Simulation summary

orthorhombic Ta₃V₂TiGe₃ (space group Amm2) | DFT-r2SCAN | crystallographic density Dx 10.70 g/cc | ⟨dNN⟩ 2.572 angstrom | lattice constant a 3.484 angstrom | b 11.81 angstrom | length of lattice vector c 6.863 angstrom | avg. distance from Ti to its 12 NNs 2.842 angstrom
Ta3W2Mo (space group P3m1) | PET-OMat-S (machine-learned potential) | G_VRH 65.21 GPa | E_Hill 178.9 GPa | second-order elastic constant C11 310.3 GPa | second-order elastic constant C12 188.4 GPa | second-order elastic constant C13 190.1 GPa | second-order elastic constant C33 333.5 GPa
K5CoSeO2 (space group P4/mmm), As substituting for Se, 1 in 4 | DFT-r2SCAN | substitution energy E_sub 2.47 eV
rhombohedral TiZrHf₂N₄ (space group R3̄m) | DFT-PBEsol | DOS near EF (about ±0.2 eV) 0.334 states/eV per atom | G_VRH 175.7 GPa | E_Hill 434.9 GPa | second-order elastic constant C11 498.7 GPa | second-order elastic constant C12 144.0 GPa | second-order elastic constant C13 185.8 GPa
hexagonal Cd₃SSe₂ (space group P6₃mc) | DFT-r2SCAN | lattice constant a 4.280 angstrom | length of lattice vector c 20.94 angstrom
orthorhombic GaRuSr₄O₈ (space group Cmmm), sodium substituting for strontium (Na_Sr) (site 2 of 2), x_Na = 25% | r²SCAN+D3(BJ)-ATM (remark: not the ground state) | total magnetic moment per cell 2 μ_B | largest local magnetic moment (spin contribution) 1.248 μ_B
CuCoS2, (11-20) film, about 12 Å thick (on the ordered crystal's own axes), with Ni for the outermost Co | DFT-r2SCAN | DOS near EF (about ±0.2 eV) 0.269 states/eV per atom
BaSrBiAt (space group R3m), (11-20) surface, 5.0 Å film | DFT-HSE06 | calculated band gap 1.47 eV
trigonal MgBaAsH (space group P3m1), (112̄0)-oriented surface, film 9.0 angstroms in thickness | DFT-HSE06 | film thickness t from the outermost nuclear positions 8.965 angstrom | shortest interatomic distance 1.808 angstrom
Ta5W (space group Cmmm), (010) surface, 13.8 Å film | vdW-DF (remark: doubtful: it includes the strain energy of another functional's geometry) | E_surf 2.46 J/m2
trigonal NiPt₂Ti₃Ge₃ (space group P3m1) | DFT-r2SCAN | lattice constant a 4.132 angstrom | length of lattice vector c 10.14 angstrom | crystallographic density Dx 8.973 g/cc | ⟨dNN⟩ 2.491 angstrom | shortest interatomic distance 2.409 angstrom
rhombohedral In₂Ag₇Ba₃ (space group R3̄m) | DFT-r2SCAN | formation energy -0.21 eV/atom
monoclinic RuLa₂Ca (space group C2/m), neutral hydrogen interstitial (Hᵢ), simulation box of 24 atoms | DFT-PBEsol | DOS near EF (about ±0.4 eV) 0.787 states/eV per atom
Mg3Cd3S5Te (space group Cm), As substituting for S (site 3 of 5), 1 in 15 | BLYP (remark: doubtful) | total magnetic moment per cell 0.002 μ_B | largest local magnetic moment (spin contribution) 0.121 μ_B
monoclinic PtLi₂O₃ (space group C2/m), (010)-oriented surface, film 4.5 angstroms in thickness | DFT-HSE06 (remark: doubtful: the run may have ended in a false, metastable or unconverged electronic or spin state) | calculated band gap 0.00 eV [lab value: bulk PtLi2O3 (C2/m): band gap = 2.3 eV (UV-visible reflectance)]
rhombohedral Y₈SbTe₄Se₃ (space group R3̄m), bromine substituting for tellurium (Br_Te) (site 1 of 2), substituted fraction x = 1/8 | DFT-HSE06 | DOS near EF (about ±0.4 eV) 0.385 states/eV per atom
monoclinic Mn₂La₂CGe₂ (space group C2/m), (010)-oriented surface, film 6.1 angstroms in thickness | DFT-HSE06 (remark: doubtful) | vacuum work function 3.54 eV
trigonal Al₄CuAg₂Ir (space group P3m1), neutral silver antisite on the aluminum site (Ag_Al) (next to 3 Ir), supercell size: 32 atoms, reference: pure elements | DFT-r2SCAN | formation energy E_f 2.00 eV
low-temperature orthorhombic NaCN (space group Pmmn), (001) surface, 14.6 Å film | DFT-HSE06 | E_surf 0.44 J/m2
orthorhombic GaLaSe₂ (space group Pmn2₁), neutral lanthanum vacancy (V_La), supercell size: 32 atoms, reference: pure elements | rev-vdW-DF2 (remark: doubtful: it includes the strain energy of another functional's geometry) | formation energy E_f 6.32 eV
rhombohedral Ni₅Ba₆O₁₅ (space group R32) | DFT-PBEsol (remark: doubtful) | calculated largest energy gap near the Fermi level 0.313 eV
tetragonal RhCaSi (space group P4/nmm) | r²SCAN+SOC | DOS near EF (about ±0.2 eV) 0.455 states/eV per atom
trigonal Cu₂AgRu (space group P3m1), (112̄0)-oriented surface, film 8.0 angstroms in thickness | DFT-HSE06 (remark: doubtful: it includes the strain energy of another functional's geometry) | E_surf 1.40 J/m2
tetragonal Ir₄Ru₅ (space group I4/mmm), (100)-oriented surface, film 16.1 angstroms in thickness | DFT-PBEsol | E_surf 3.46 J/m2